Calculations on K2PdCl4 [P4/mmm] with SCAN yield a cell volume per atom of 28.7 Å3/atom. Experiment gives it a volume of 28.77 Å³/atom (diffraction).
With SevenNet-0 (machine-learned potential), we obtain for tetragonal PdNi₃Al₄ [P4/mmm, tetragonal] a cell volume per atom of 12.7 Å3/atom.
Calculations on orthorhombic Ca₃Sn₂O₇ [Cmcm, orthorhombic] with DFT-PBEsol yield a cell volume per atom of 13.1 Å3/atom.
With DFT-PBEsol, we obtain for orthorhombic HfNb₃O₈ [Pmmm, orthorhombic] (ε_biax = +1.6% in the (001) plane) a cell volume per atom of 12.2 Å3/atom.
Calculations on tetragonal Cu₄TiS₄ [I4̄2m, tetragonal] with optB88-vdW yield a hole effective mass (harmonic mean over directions) of 1.452 mₑ.
With DFT-PBE, we obtain for hexagonal MoVSe₄ [P6̄m2, hexagonal] a mean density of states in a window of roughly ±0.2 eV centred on EF of 0.214 states/eV per atom, a spin polarisation of the electronic states near the Fermi level of -30.90 % and a largest atomic spin magnetic moment of 0.858 Bohr magnetons.
With DFT-PBEsol, we obtain for orthorhombic RuNiCu₂Al₄ [Pmmm, orthorhombic] a cell volume per atom of 12.7 Å3/atom.
Calculations on tetragonal Ba₄ScSbTa₂O₁₂ [P4/mmm, tetragonal] (uniaxial [110] strain of -1%) with SevenNet-0 (machine-learned potential) yield an energy relative to the unstrained structure of 1.003 meV/atom and a stress along the uniaxial loading direction (positive for tension) of -2.178 GPa.
Calculations on orthorhombic Mo₃WSe₈ [Pmm2, orthorhombic] (ε_biax = +1.5% in the (010) plane) with CHGNet 0.3.0+D3(BJ) (machine-learned potential) yield an energy relative to the unstrained structure of 4.932 meV/atom and a ⟨σ∥⟩ (tension positive) of 2.629 GPa.
Calculations on cubic Li₃AuO [Pm3̄m, cubic] with PW91 yield a cell volume per atom of 12.5 Å3/atom.
Calculations on tetragonal Tl₂CdSnTe₄ [I4̄2m, tetragonal] (uniaxial [110] strain of +0.75%) with MS2 yield a hole effective mass (harmonic mean over directions) of 0.447 mₑ.
With LDA (VWN), we obtain for trigonal NbWS₂Se₂ [P3m1, trigonal] a mean density of states in a window of roughly ±0.2 eV centred on EF of 0.465 states/eV per atom.
Calculations on trigonal InAl₂As₂Sb [P3m1, trigonal] with PET-OMat-S (machine-learned potential) yield a modulus of rigidity (Hill average) of 29.60 GPa, a modulus of elasticity (Hill average) of 74.98 GPa, an elastic stiffness constant C11 of 97.10 GPa, an elastic stiffness constant C12 of 34.03 GPa, an elastic stiffness constant C13 of 27.93 GPa and an elastic stiffness constant C33 of 107.7 GPa.
Calculations on monoclinic Pd₄GeSi₃ [Pm, monoclinic] (ε_biax = +3.6% in the (001) plane) with DFT-PBEsol yield a longest Ge–neighbour distance in the first coordination sphere of 2.952 Å and a relative change in the (001) interplanar spacing of -3.514 %.
With DFT (LDA), we obtain for NaCl-type GaN ((001) in-plane biaxial strain of -4.5%, no out-of-plane cell relaxation) (remark: without LO-TO splitting) a highest phonon wavenumber at q = 0 (without LO–TO splitting) of 440 cm-1. Measurements on unstrained GaN (F-43m) find a highest zone-centre phonon of 552 cm⁻¹.
With DFT (r2SCAN), we obtain for rhombohedral RbLiTaNbO₆ [R3m, rhombohedral] a cell volume per atom of 12.9 Å3/atom.
Calculations on alpha-Hf with CHGNet 0.3.0 (machine-learned potential) yield a cell volume per atom of 22.4 Å3/atom. When it is measured, the volume is 22.38 Å³/atom (diffraction).
With B3PW91, we obtain for SiGe3 [P-6m2] (+1% uniaxial strain along [1-100]) a calculated band gap of 1.16 eV.
Calculations on ScTaPt2Ga2 [Pmc21] with DFT-PBEsol yield a mean density of states in a window of roughly ±0.4 eV centred on EF of 0.625 states/eV per atom.
With DFT (r2SCAN), we obtain for ReMoWSe9 [P3m1] a calculated density of 5.259 g/cm^3, an average distance from each atom to its closest neighbor of 2.291 Å, a length of lattice vector a of 6.894 Å, a lattice constant c of 9.027 Å and an avg. NN distance at the Se site (2 neighbors) of 2.578 Å.
Calculations on PbSiCSn [Pmm2] with DFT-PBEsol yield a cell volume per atom of 22.2 Å3/atom.
With WC, we obtain for cubic AcH₂ [Fm3̄m, cubic] a mean density of states in a window of roughly ±0.2 eV centred on EF of 0.308 states/eV per atom and a Fermi velocity averaged over the Fermi surface of 5.589 10⁵ m/s.
With revTPSS, we obtain for rock-salt PbSe [Fm3̄m, cubic] (ε_biax = -1% in the (001) plane) an energy relative to the unstrained structure of 2.731 meV/atom and a ⟨σ∥⟩ (tension positive) of -1.540 GPa.
Calculations on cubic Te [Pm3̄m, cubic] with DFT (r2SCAN) yield a cell volume per atom of 32.4 Å3/atom. As measured, Te (P3121) has a volume of 33.99 Å³/atom (diffraction).